DFT results

SnGeBi4Te8, isolated sheet, both in-plane lattice constants changed by +2.4% | PBEsol | ionization potential 5.08 eV
In2AlN3 [P3m1] | MACE-MPA-0+D3(BJ) (machine-learned potential) (remark: without LO-TO splitting) | top optical phonon 764 cm⁻¹
cubic PbTiO3 [#221], starting from the Pm-3m structure | BLYP | volume 12.8 Å³ per atom [observed: PbTiO3 (P4mm): volume = 12.63 Å³/atom (diffraction)]
Li2HgSiTe4 [I-42m] | r2SCAN | mean electron mass 0.15 electron masses
Na2CaOF2 [P4/mmm], +1% biaxial strain in the (001) plane, other dimensions held | PBEsol | lowest optical phonon at the zone centre (negative if imaginary) 107.9 cm⁻¹ | mean electronic relative permittivity 2.298 | long-wavelength refractive index (mean over directions) 1.516 | birefringence (extraordinary less ordinary index) 0.053
Si5C4Ge [#160] | optB88-vdW (remark: doubtful: it includes the strain energy of another functional's geometry) | energy of formation -0.02 eV per atom
CdSnO2 [#99], lattice fixed to that of MgSnO2 | revPBE+D3(BJ) | computed band gap 0.52 eV
Ba2CrSbO6 [#225] | PBE+U | lattice constant a 8.158 Å
ZrOHCl [#25], biaxial ε∥ = -1.6%, (001) plane | CHGNet 0.3.0 (machine-learned potential) (remark: doubtful: it relaxed to a cell whose proportions differ from the given one's by over 8%) | energy relative to the unstrained cell 1.728 meV/atom | mean in-plane stress, positive in tension -1.594 GPa
W3MoSe8 [#44], biaxial ε∥ = -0.5%, (001) plane | optB88-vdW | computed smallest direct gap 1.179 eV
MoReSe4 [#187] | MS2 | density of states within about 0.2 eV of the Fermi level 0.554 states/eV per atom | spin polarisation near the Fermi level 15.95 % | largest spin moment on one atom 0.351 μB
Fe5Ni3 [Cmmm], +2.4% biaxial strain in the (100) plane, other dimensions held | optB88-vdW | net moment 1.63 μB per atom [observed: unstrained Fe0.625Ni0.375 (alloy): saturation moment per atom = 1.914 μB (2 K, mean moment, mainly fcc)]
BaSrTa2O6 [P4/mmm] | PBEsol | energy of formation -2.97 eV per atom
BaSrTi2O6 [P4/mmm] | GLLB-SC | computed band gap 3.75 eV [observed: Ba0.5Sr0.5TiO3 (alloy, Pm-3m): optical gap = 3.2 eV (film, spin-coated at 8000 rpm on Si(100), annealed 850 C, reflectance Tauc plot)]
Ba2MgMoO6 [#225] | r2SCAN | computed band gap 2.48 eV [observed: band gap = 2.7 eV (powder, diffuse reflectance)]
Ca2PbCl6 [P-3m1] | PBEsol | mean electron mass 0.84 electron masses
GaAlAsSb [#156], biaxial ε∥ = +1%, (0001) plane | LDA | energy relative to the unstrained cell 2.257 meV/atom | mean in-plane stress, positive in tension 1.450 GPa
ScAl3O6 [#146] | LDA | computed band gap 5.13 eV
PbSi5C3Ge3 [#156] | PET-OMAD-S (machine-learned potential) | lowest optical phonon at the zone centre (negative if imaginary) 39.38 cm⁻¹
Cd5S3Se2 [#160] | LDA | hole mass (harmonic mean over directions) 0.175 m_e
Ta3W2C5 [C2/m] | r2SCAN | density of states within about 0.2 eV of the Fermi level 0.342 states/eV per atom
RbKCl2 [#123], uniaxial [100] strain of +1.5% | PBE | computed band gap 4.85 eV
CoPdSn4 [P4/mmm] | PBE (remark: doubtful: it includes the strain energy of another functional's geometry) | energy of formation -0.19 eV per atom
Au2Ag2In [P3m1] | PET-OMat-S (machine-learned potential) | lowest optical phonon at the zone centre (negative if imaginary) 19.38 cm⁻¹
NaTl [Cmmm] | PBE | density 6.552 g/cm³ | mean distance to the nearest neighbour 3.389 Å
zinc-blende GaBi [F-43m], -1% biaxial strain in the (110) plane | RPBE | density of states within about 0.2 eV of the Fermi level 0.114 states/eV per atom | energy relative to the unstrained cell 1.090 meV/atom | mean in-plane stress, positive in tension -0.637 GPa
VTaSi2 [R-3m] | PBE | lattice constant a 3.582 Å | lattice constant c 17.15 Å | density 7.530 g/cm³ | mean distance to the nearest neighbour 2.484 Å
LiNa2CuSe2 [#187] | PBEsol | lowest optical phonon at the zone centre (negative if imaginary) 62.48 cm⁻¹
GaAlN2 [#160], +4.5% [11-20]/[1-100] shear strain | PBEsol | computed smallest direct gap 2.485 eV
Li6CdIn5 [#156], biaxial ε∥ = -0.8%, (0001) plane | PBEsol | lattice constant a 4.697 Å | lattice constant c 11.70 Å | density 5.406 g/cm³ | mean distance to the nearest neighbour 2.851 Å | shortest distance from Cd to its first shell of neighbours 2.811 Å | longest distance from Cd to its first shell of neighbours 2.879 Å
MnTe [#63] | PBEsol | lattice constant a 3.927 Å | lattice constant b 7.351 Å | lattice constant c 5.887 Å | density 7.134 g/cm³ | mean distance to the nearest neighbour 2.752 Å [observed: MnTe (hexagonal, P63/mmc): density = 6 g/cm³ (298 K)]
B2NP [#160] | MACE-MPA-0 (machine-learned potential) | energy of formation -0.32 eV per atom